compound; space group; system; method; remark; result; experiment
Mn4SnSb3; P-6m2; -; DFT-r2SCAN; -; "magnetic anisotropy field calculated with the r2SCAN functional 1.2 T; r2SCAN-calculated hardness parameter √(K/(μ₀M_s²)) 0.80; upper limit of (BH)_max in r2SCAN 192 kJ/m³; magnetization μ_0M (r2SCAN) 0.98 T"; -
Os1 Pt1 Tb6; I222, orthorhombic; -; DFT-r2SCAN; -; "mass per unit volume 10.54 g/cm^3; energy relative to the most stable decomposition products 50 meV atom⁻¹; N(E_F) 0.48 per eV per atom"; -
B2 C1 N1 Na1; Pbcm, orthorhombic; -; DFT-r2SCAN; -; magnetic moment per atom 0.0 μ_B/atom; -
B4 Re1 Ta3; Pmm2, orthorhombic; -; DFT-PBE; -; theoretical E_g 0.0 eV; -
Mn2 Mo1 N3; P63/mmc, hexagonal; -; DFT-r2SCAN; -; "largest local moment 3.42 Bohr magnetons; energetic preference for ferromagnetism over the lowest-lying alternative ordering -196.6 meV per magnetic atom"; -
Co6 Pd1 Pt1; Fm-3m, cubic; double counting: fixed, kelvin: 600; PBEsol+DMFT at 600 K with a fixed double counting, paramagnetic; -; "gap in the paramagnetic DMFT spectral function 0.0 eV; m*/m_DFT from DMFT 2.7; DMFT electronic specific heat coefficient per formula unit 151.1 mJ/(mol K²); largest long-lived local moment along one axis in paramagnetic DMFT 1.1 Bohr magnetons; largest single-axis instantaneous local moment from dynamical mean-field theory 1.73 Bohr magnetons"; -
Cl6 Fe1 Sb1 Tl1; P-1, triclinic; -; r²SCAN+rVV10; -; "mass per unit volume 3.90 g/cm^3; energy relative to the most stable decomposition products 33 meV atom⁻¹; atomisation energy per atom 3.12 eV per atom"; -
Bi1 Hf2 Ni2; P4/mbm, tetragonal; -; DFT-r2SCAN; -; magnetic moment per atom 0.0 μ_B/atom; -
RbHgF2; I4/mmm; -; DFT-r2SCAN; -; theoretical E_g 0.8 eV; -
Br6 Li2 Tc1; C2/m, monoclinic; -; r²SCAN+rVV10; -; magnetic moment per atom 0.0 μ_B/atom; -
Ga2 Ni2 Sr1; I4/mmm, tetragonal; -; DFT-r2SCAN; -; "mass per unit volume 6.29 g/cm^3; atomisation energy per atom 3.75 eV per atom; N(E_F) 0.68 per eV per atom"; -
F5 Fe1 Mn2 O1; Pmn21, orthorhombic; -; r²SCAN+U; -; theoretical lowest direct bandgap 2.06 eV; -
β-platinum(IV) oxide; -; -; r²SCAN+rVV10; -; "mass per unit volume 11.84 g/cm^3; energy relative to the most stable decomposition products -195 meV atom⁻¹; atomisation energy per atom 4.61 eV per atom"; PtO2 (P-3m1): density = 10.2 g/cm³
LiTiTe2; P-3m1; -; r²SCAN+D4; -; cell volume per atom 24 Å^3/atom; -
Ca1 Fe1 O2; P-421m, tetragonal; double counting: following, kelvin: 600; PBEsol+DMFT at 600 K; -; proportion of states on the magnetic ions at that gap's poorer edge 79 %; -
Ce1 F4 La1 Te1; R3m, rhombohedral; -; r²SCAN+U; the magnetic order is undecided; magnetic moment per atom 0.1 μ_B/atom; -
Bi1 N1 U3; Pm-3m, cubic; -; DFT-r2SCAN; the magnetic order is undecided; "largest local moment 2.29 Bohr magnetons; magnetisation μ_0M 1.10 T; magnitude of the spin polarisation P at the Fermi energy 67 %; energetic preference for ferromagnetism over the lowest-lying alternative ordering 0.2 meV per magnetic atom"; -
BiF5 (bismuth pentafluoride); I4/m, tetragonal; -; G0W0@HSE06; -; "minimum direct G0W0 band gap (HSE06 starting point) 6.73 eV; minimum direct gap minus fundamental gap (G0W0 on HSE06) 0.32 eV"; -
As2O3 (arsenic(III) oxide); Fdd2, orthorhombic; -; DFT-HSE06; -; theoretical E_g 4.8 eV; As2O3 (phase not stated): band gap = 4.0 eV (approximate value)
FeS (ferrous sulfide); P321, trigonal; -; DFT-r2SCAN; -; "mass per unit volume 4.87 g/cm^3; energy relative to the most stable decomposition products 59 meV atom⁻¹; atomisation energy per atom 4.30 eV per atom"; "FeS (NiAs type, P63/mmc): cohesive energy = 4.14 eV per atom; FeS (troilite, P-62c): density = 4.83 g/cm³"
Fe2 H2 O7 Sr3; Cmmm, orthorhombic; -; r²SCAN+rVV10; -; magnetic moment per atom 0.0 μ_B/atom; -
Al1 Hf1 Nb2; P42/mmc, tetragonal; -; DFT-r2SCAN; -; cell volume per atom 18 Å^3/atom; -
BrCl3 (bromine trichloride); C2/m, monoclinic; -; r²SCAN+rVV10; -; theoretical E_g 1.7 eV; -
In1 Mo1 O7 V1; R3m, rhombohedral; -; DFT-r2SCAN; -; cell volume per atom 21 Å^3/atom; -
Cu1 K1 S3 Zr1; Cmcm, orthorhombic; -; DFT-r2SCAN; -; cell volume per atom 22 Å^3/atom; -
cobalt aluminum oxide spinel; -; -; DFT-PBE; -; magnetic moment per atom 0.0 μ_B/atom; -
V5F12; C2/m; -; r²SCAN+U; -; cell volume per atom 13 Å^3/atom; -
B1 Be2 F1 O3; R32, rhombohedral; -; DFT-PBE; -; cell volume per atom 10 Å^3/atom; B1 Be2 F1 O3 (C2/c): volume = 10.13 Å³/atom (diffraction)
F6 Sn1 V1; R-3, rhombohedral; -; r²SCAN+U; -; theoretical lowest direct bandgap 1.32 eV; -
SrZn2P2; P-3m1; -; DFT-r2SCAN; -; magnetic moment per atom 0.0 μ_B/atom; -
Br6 Nb1 S2 Si1; P-1, triclinic; gap: HSE06; the Bethe-Salpeter equation (on r²SCAN's bands); -; "BSE binding energy of the lowest singlet exciton 0.984 eV; energy of the first bright exciton relative to the lowest singlet exciton 980 meV; total oscillator strength of the first bright excitonic transition 0.10 per nm³; oscillator strength of the first bright exciton along its strongest polarization direction 0.3 per nm³; exciton singlet–triplet splitting 213.9 meV"; -
Ba2 La1 O6 Ta1; Fm-3m, cubic; -; r²SCAN, harmonic; -; "r2SCAN frequency of the lowest optical mode at Γ (negative values denote imaginary frequencies) -141 cm⁻¹; r2SCAN frequency of the highest-lying Γ phonon before the LO-TO correction 825 cm⁻¹; lowest r2SCAN phonon frequency at zone-boundary points q = G/2 (negative if imaginary) -122 cm⁻¹; frequency of the most unstable phonon mode from r2SCAN (negative, or 0 if all modes are stable) -141 cm⁻¹; highest frequency in the r²SCAN phonon dispersion 825 cm⁻¹"; -